r²SCAN predicts that Zn2SnAs2 [P-3m1] has an average volume per atom of 21.3 Å³/atom.
r2SCAN+rVV10 gives K3Sr2As3 [I4cm] an average volume per atom of 32.3 Å³/atom.
r²SCAN gives cubic LuCo$_{4}$In [F-43m, #216] an average volume per atom of 14.4 Å³/atom.
HSE06 predicts that cubic Rb$_{2}$AgSbCl$_{6}$ has an average volume per atom of 30.7 Å³/atom.
GGA-PBEsol gives monoclinic SrAg$_{2}$Sb$_{2}$ [C2/m, #12] an average volume per atom of 25.4 Å³/atom.
GGA-PBEsol predicts that orthorhombic CaMgAg [Pnma, #62] has an average volume per atom of 24.1 Å³/atom.
r²SCAN gives orthorhombic bismuth oxyfluoride [Pnma, #62] an average volume per atom of 14.6 Å³/atom. In experiments on BiOF (P4/nmm), the volume is 14.66 Å³/atom (diffraction).
r2SCAN+rVV10 gives orthorhombic Hg$_{3}$Ga$_{2}$S$_{2}$Br$_{4}$ [Pnnm, #58] an average volume per atom of 28.1 Å³/atom.
r²SCAN predicts that ScNi2Zn [Fm-3m] has an average volume per atom of 13.4 Å³/atom.
r2SCAN+rVV10 predicts that rhombohedral lithium hexafluoroaluminate [R-3c, #167] has an average volume per atom of 11.6 Å³/atom.
r²SCAN predicts that rhombohedral Ba$_{3}$Ge$_{2}$O$_{4}$Te$_{3}$ [R3m, #160] has an average volume per atom of 26.5 Å³/atom.
r²SCAN gives hexagonal neodymium phosphate an average volume per atom of 15.6 Å³/atom. When NdPO4 (P21/c) is measured, the volume is 12.14 Å³/atom (diffraction).